{"formula": "monoclinic Pt₂CoHfSi₄", "sg": "Pm", "xc": "PET-OMat-S (machine-learned potential)", "bulk modulus [GPa]": 135}
{"formula": "tetragonal WTiO₅", "sg": "I4mm", "case": "at a pressure of 10 GPa", "xc": "DFT (PBE)", "volume [Å³ per atom]": 16}
{"formula": "B2 MnNi", "sg": "Pm-3m", "xc": "DFT (r2SCAN)", "net moment [μB per atom]": 2.4}
{"formula": "tetragonal MnBaSb₂", "sg": "I4/mmm", "case": "at a pressure of 2 GPa", "xc": "PET-OMat-S (machine-learned potential)", "volume [Å³ per atom]": 29, "lab value": "MnBaSb2 (I4/mmm) at ambient pressure: volume 31.22 Å³/atom (diffraction)"}
{"formula": "MgCoO2", "sg": "R3m", "xc": "rigid-ion Morse (force field)", "remark": "not the ground state", "lowest optical phonon at the zone centre (negative if imaginary) [cm⁻¹]": 72.06}
{"formula": "tetragonal NiC₃P₄", "sg": "I-42m", "case": "at a pressure of 4 GPa", "xc": "PET-OMat-S (machine-learned potential)", "volume [Å³ per atom]": 11}
{"formula": "orthorhombic InNi₂As", "sg": "Pmn2₁", "xc": "MACE-MPA-0 (machine-learned potential)", "energy of formation [eV per atom]": -0.2}
{"formula": "CoNi", "sg": "Fd-3m", "xc": "BLYP", "density of states within about 0.4 eV of the Fermi level [states/eV per atom]": 1.165, "spin polarisation near the Fermi level [%]": -65.31, "largest spin moment on one atom [μB]": 1.569, "lab value": "CoNi (Fm-3m): ordered moment 1.8 μB (for Co, neutron diffraction)"}
{"formula": "rhombohedral ZnHgSSe", "sg": "R3m", "xc": "Stillinger-Weber (force field)", "bulk modulus [GPa]": 70}
{"formula": "tetragonal MgC₂ (magnesium acetylide)", "sg": "I4/mmm", "xc": "DFT (PBEsol)", "volume [Å³ per atom]": 12}
{"formula": "orthorhombic PbSnO₃", "sg": "Amm2", "case": "constrained to the SnGeO₃ lattice", "xc": "DFT-LDA", "remark": "without LO-TO splitting", "top optical phonon [cm⁻¹]": 786}
{"formula": "Mn2CoNiSb2", "sg": "R3m", "case": "+1.6% biaxial strain in the (11-20) plane", "xc": "PW91", "largest spin moment on one atom [μB]": 3.775}
{"formula": "YScGaN3", "sg": "Cm", "xc": "PET-OMat-S (machine-learned potential)", "remark": "without LO-TO splitting", "top optical phonon [cm⁻¹]": 632}
{"formula": "trigonal AlGa₂NAs₂", "sg": "P3m1", "xc": "PBE+SOC", "remark": "doubtful: it includes the strain energy of another functional's geometry", "energy of formation [eV per atom]": -0.3}
{"formula": "3R-molybdenum ditelluride", "xc": "GW (G0W0@PBEsol)", "theoretical smallest direct gap [eV]": 1.304, "lab value": "MoTe2 (P63/mmc): smallest direct gap 1.06 eV (roughly, as the A exciton's energy, at an unstated temperature, by spectroscopic ellipsometry, on exfoliated multilayer flakes)"}
{"formula": "Sn2S2SeTe", "sg": "P3m1", "xc": "PBE+D3", "energy of formation [eV per atom]": -0.3}